* GeSi₃C₄ (No. 160), P = 15 GPa: MACE-MPA-0 (machine-learned potential) mean atomic volume 10 A^3/atom
* Ge₅Si₃ (No. 156): Tersoff (force field) mean atomic volume 22 A^3/atom
* Pb₄Sn₂Ta₂O₁₃ (No. 44): DFT-PBEsol mean atomic volume 14 A^3/atom
* PtOTe (No. 156): DFT (LDA) mean atomic volume 16 A^3/atom
* Bi2ScAlO6 (P4/mmm), at 4 GPa: DFT (r2SCAN) mean atomic volume 12 A^3/atom
* In6AlN2As5 (Cm): DFT-PBE mean atomic volume 25 A^3/atom
* L12 NbZn3 (Pm-3m): DFT-PBE mean atomic volume 15 A^3/atom; vs experimental value: volume 15.22 Å³/atom (diffraction)
* Co2Ir (I4/mmm): DFT-PBEsol mean atomic volume 12 A^3/atom
* tausonite (SrTiO₃), +2% [110] uniaxial strain: DFT (LDA) mean atomic volume 12 A^3/atom; vs experimental value: unstrained SrTiO3 (Pm-3m): volume 11.91 Å³/atom (diffraction)
* NaAgNb₂O₆ (No. 146), P = 2 GPa: MACE-MPA-0 (machine-learned potential) mean atomic volume 12 A^3/atom
* TiVSi4 (Amm2): DFT-PBE mean atomic volume 14 A^3/atom
* SiNb₃C₂N₂ (No. 187): MACE-MPA-0 (machine-learned potential) mean atomic volume 11 A^3/atom
* MnFePd3Ni3 (Amm2), -1.5% biaxial strain in the (001) plane: PET-OMat-S (machine-learned potential) mean atomic volume 13 A^3/atom
* double perovskite Ba₂CoMoO₆: DFT-PBE mean atomic volume 13 A^3/atom; vs experimental value: volume 13.22 Å³/atom (diffraction)
* Bi₂Al₄O₉ (No. 55), +1% [010] uniaxial strain: DFT-PBE mean atomic volume 12 A^3/atom; vs experimental value: unstrained Bi2Al4O9 (Pbam): volume 11.91 Å³/atom (300 K, diffraction)
* FeTaP₂ (No. 62): DFT-PBE mean atomic volume 14 A^3/atom
* CdHgSe₂ (No. 115): PET-OMat-S (machine-learned potential) mean atomic volume 30 A^3/atom
* Ga₄Al₂PAs₅ (No. 8), under biaxial strain of +1.5% in the (100) plane: PET-OMat-S (machine-learned potential) mean atomic volume 24 A^3/atom
* Co₂Al₅ (No. 194): PET-OMAD-S (machine-learned potential) mean atomic volume 13 A^3/atom; vs experimental value: volume 13.67 Å³/atom (diffraction)
* Fe₄CoPt₃ (No. 139): PET-OMat-S (machine-learned potential) mean atomic volume 13 A^3/atom
* CdZn2Te3 (P3m1): DFT-PBEsol mean atomic volume 31 A^3/atom
* PbBr4 (P-43m): r2SCAN+D3(BJ) mean atomic volume 36 A^3/atom
* TiSi (Cmmm), +2% biaxial strain in the (100) plane: PET-OMat-S (machine-learned potential) mean atomic volume 15 A^3/atom
* Ge₅Sn₃ (No. 6): DFT (r2SCAN) mean atomic volume 27 A^3/atom